Simulation summary

| compound | symmetry | system | method | remark | result | experimental value |
|---|---|---|---|---|---|---|
| Ga5As4P | I-4 | - | r2SCAN+rVV10 | - | E<sub>f</sub> -0.45 eV/atom | - |
| ZrTaCo<sub>2</sub> | P2<sub>1</sub>/m, monoclinic | - | PBEsol | - | shear elastic modulus 51 GPa; elastic modulus (E) 140 GPa | - |
| Cs8CrO5(N3)3F | P1 | (01-2) surface, no spin | r2SCAN+rVV10 | - | surface energy 0.25 J/m^2 | - |
| MnFe<sub>2</sub>NiGe<sub>2</sub> | P-3m1, trigonal | - | r2SCAN | - | magnetic moment 1.15 μB per atom | - |
| W<sub>7</sub>Mo | R-3m, rhombohedral | - | r2SCAN | - | incompressibility 315 GPa | - |
| BiS2 | C2/m | - | QSGW | - | computed bandgap energy 1.91 eV | band gap = 1.1 eV (monoclinic high-pressure phase, powder, UV-Vis-NIR spectroscopy) |
| CuMnOSe | P21/m | - | r2SCAN+rVV10 | - | E<sub>f</sub> -1.05 eV/atom | - |
| Mg<sub>5</sub>CBi<sub>2</sub> | Pnma, orthorhombic | - | r2SCAN+rVV10 | - | mass density 5.48 g/cm³; decomposition energy (negative if stable) 36 meV atom⁻¹; crystal binding energy relative to isolated atoms 2.89 eV/atom | - |
| La<sub>2</sub>IrGe<sub>2</sub> | I4<sub>1</sub>/amd, tetragonal | - | r2SCAN | - | mass density 8.34 g/cm³; crystal binding energy relative to isolated atoms 5.46 eV/atom; DOS(E<sub>F</sub>) 0.838 per eV per atom | - |
| CdGeP<sub>2</sub> chalcopyrite | - | - | HSE06, on r2SCAN's cells | - | pressure coefficient dE_g/dp of the HSE06 bandgap 95 meV per GPa; dE_g/d(ln V) (HSE06) -7.10 eV | - |
| Ir2WO7 | P21/c | - | r2SCAN+rVV10 | the magnetic order is undecided | magnetic moment 0.00 μB per atom | - |
| NiPd<sub>2</sub>Zn | P4/mmm, tetragonal | - | r2SCAN | - | mass density 10.42 g/cm³; decomposition energy (negative if stable) 83 meV atom⁻¹; crystal binding energy relative to isolated atoms 3.86 eV/atom; DOS(E<sub>F</sub>) 0.51 per eV per atom | - |
| CuAsTeSe | P3m1, trigonal | - | r2SCAN+rVV10 | - | mass density 6.20 g/cm³; decomposition energy (negative if stable) 96 meV atom⁻¹; crystal binding energy relative to isolated atoms 3.12 eV/atom | - |
| TaFe4P2 | P42/mnm | - | r2SCAN | - | self-consistent r2SCAN anisotropy field -0.9 T; dimensionless magnetic hardness calculated self-consistently with r²SCAN 0.00; theoretical maximum BH product from self-consistent r2SCAN calculations 0 kJ/m³; r2SCAN saturation magnetization μ_0M_s 1.18 T | - |
| Zn<sub>2</sub>AuSbO<sub>6</sub> | C2/m, monoclinic | - | r2SCAN+rVV10 | - | mass density 6.82 g/cm³; decomposition energy (negative if stable) 131 meV atom⁻¹; crystal binding energy relative to isolated atoms 3.89 eV/atom | - |
| Ag<sub>2</sub>CuAsS<sub>4</sub> | I-42m, tetragonal | - | AFQMC on cohesion (against r2SCAN) | - | ΔE<sub>coh</sub> (AFQMC − DFT) 0.02 eV/atom | - |
| Ge<sub>2</sub>TcO<sub>6</sub> | P2<sub>1</sub>/c, monoclinic | - | r2SCAN | - | magnetic moment 0.00 μB per atom | - |
| Cr<sub>5</sub>Nb<sub>2</sub>W<sub>2</sub>O<sub>18</sub> | P4<sub>2</sub>nm, tetragonal | - | a test of r2SCAN+U's magnetic order (no splitting calculated) | - | mean altermagnetic spin-splitting energy calculated with the HSE06 hybrid functional 0.000 eV | - |
| BaMn<sub>3</sub>Se<sub>4</sub> | P3<sub>1</sub>21, trigonal | - | r2SCAN | - | V/N 27.8 Å3/atom | - |
| Fe3(PO4)(OH)6·3H2O | R3m | - | HSE06+D3 | - | V/N 8.6 Å3/atom | - |
| Zn<sub>3</sub>Sb<sub>2</sub> | P4<sub>2</sub>/nmc, tetragonal | non-spin-polarized | r2SCAN+rVV10 | - | mass density 6.02 g/cm³; crystal binding energy relative to isolated atoms 2.13 eV/atom; DOS(E<sub>F</sub>) 0.033 per eV per atom | Zn3Sb2 (orthorhombic): density = 6.33 g/cm³ |
| bobierrite (Mg<sub>3</sub>(PO<sub>4</sub>)<sub>2</sub>·8H<sub>2</sub>O) | - | - | HSE06 | - | computed minimum direct band gap 6.98 eV | - |
| ScOsO4 | P2/c | - | a test of r2SCAN's magnetic order (no splitting calculated) | not an altermagnet | mean altermagnetic spin-splitting energy calculated with the HSE06 hybrid functional 0.000 eV | - |
| MnFeAl | P4/mmm, tetragonal | (102) surface plane | r2SCAN | - | surface energy 1.92 J/m^2 | - |